DFT results

L12 TiRh3 was studied in PET-OMat-S (machine-learned potential), where its average volume per atom equals 14.2 Å³/atom. In the lab, TiRh3 (Pm-3m) shows a volume of 13.96 Å³/atom (diffraction).
1T-vanadium ditelluride (-1.5% (0001) biaxial strain) was studied in HSE06+D3(BJ), where its density of states N(E) averaged over approximately EF ± 0.2 eV equals 0.376 states/eV per atom, its degree of spin polarisation around EF equals 44.91 %, its largest local magnetic moment (spin contribution) equals 1.834 μB, its elastic strain energy equals 2.783 meV atom⁻¹ and its average in-plane stress (σxx + σyy)/2 (tensile > 0) equals -1.330 GPa.